DFT results

| Compound | Symmetry | experimental value | Method | Remark | Result |
|---|---|---|---|---|---|
| Na2CuNiCl6 | #14 | - | r²SCAN+rVV10 | - | largest altermagnetic splitting between spin-up and spin-down bands 0.32 eV; average altermagnetic (AM) splitting of opposite-spin bands 0.034 eV; energy gain of the most stable altermagnetic configuration over the lowest non-altermagnetic one 10.3 meV per magnetic atom |
| Na3Fe2N4 | P-1 | - | r2SCAN meta-GGA | - | site magnetic moment (max.) 2.22 Bohr magnetons; saturation magnetisation μ_0M_s 0.00 T |
| copper(II) uranate (CuUO4) | #14 | - | r²SCAN+U | - | mean atomic volume 13.1 Å³/atom |
| alpha-lithium metagallate | #166 | - | AFQMC on cohesion (with the RPA's size correction) | - | E_coh (AFQMC) 4.77 eV atom⁻¹; correlation fraction of the cohesive energy (E_coh^corr/E_coh) 37 % |
| ordered In0.25Al0.75P | #4 | - | r²SCANh | - | ΔH_f -0.67 eV atom⁻¹ |
| Si2ON2 | Pbca | - | DFT (PBE) | - | net magnetization 0.00 Bohr magnetons per atom |
| Be4OF6 | #137 | - | r²SCAN+rVV10 | - | calculated E_g (direct) 8.77 eV |
| rutile tantalum(IV) oxide | #136 | TaO2 (I41/a): volume 11.31 Å³/atom (diffraction) | r2SCAN meta-GGA | - | mean atomic volume 11.7 Å³/atom |
| vanadium(III) oxyfluoride (VOF) | #11 | - | r²SCAN+rVV10 | - | site magnetic moment (max.) 1.56 Bohr magnetons; saturation magnetisation μ_0M_s 0.78 T |
| Nd2O3 | Cmc21 | Nd2O3 (P-3m1): band gap 4.6 eV | r2SCAN meta-GGA | 4f levels left out | calculated bandgap 3.39 eV |
| CsCuF5 | #9 | - | r2SCAN meta-GGA | - | crystallographic density D_x 4.03 g/cm³; E_hull (compound itself excluded from the hull) 3 meV per atom; cohesive energy 3.18 eV atom⁻¹ |
| Ti5Al11 | #119 | - | the RPA on formation and cohesion (on PBEsol's orbitals) | - | cohesive energy in the random-phase approximation 3.98 eV atom⁻¹ |
| HfNBr | Pmmn | - | HSEsol | - | ΔH_f -1.88 eV atom⁻¹ |
| Mn3Cu3GeAs2 | P-62m | - | r2SCAN meta-GGA | - | site magnetic moment (max.) 4.06 Bohr magnetons; saturation magnetisation μ_0M_s 0.00 T; absolute spin polarisation at the Fermi level 0.0 %; energy of the lowest non-ferromagnetic order relative to the ferromagnetic state -149.8 meV per magnetic atom |
| CsLuO2 | #129 | CsLuO2 (phase not stated): density 7.8 g/cm³ | r²SCAN+rVV10 | - | crystallographic density D_x 6.91 g/cm³; E_hull (compound itself excluded from the hull) 50 meV per atom; cohesive energy 5.67 eV atom⁻¹ |
| BaCaMn2O6 | C2221 | - | r²SCAN+U | - | crystallographic density D_x 5.32 g/cm³; E_hull (compound itself excluded from the hull) 41 meV per atom |
| YBiTe3 | #160 | - | r²SCAN+rVV10 | - | mean atomic volume 34.5 Å³/atom |
| KTi2OTe2 | P4/mmm | - | r2SCAN meta-GGA | - | net magnetization 0.00 Bohr magnetons per atom |
| ordered In0.5Ga0.5Te | #160 | - | r2SCAN meta-GGA | - | calculated bandgap 0.77 eV |
| Ca2UF7 | #71 | - | r2SCAN meta-GGA | - | crystallographic density D_x 5.63 g/cm³; E_hull (compound itself excluded from the hull) 101 meV per atom; cohesive energy 5.63 eV atom⁻¹ |
| Sr3Mn2Ni4P6 | I4/mmm | - | r2SCAN meta-GGA | - | mean atomic volume 17.7 Å³/atom |
| CsBeHBr2 | #19 | - | r²SCAN+rVV10 | - | calculated bandgap 5.63 eV |
| CeYSc2O6 | #26 | - | r²SCAN+U | - | crystallographic density D_x 5.43 g/cm³; E_hull (compound itself excluded from the hull) 14 meV per atom |
| HgMnV2O6 | #141 | - | r²SCAN+U | - | calculated E_g (direct) 1.83 eV |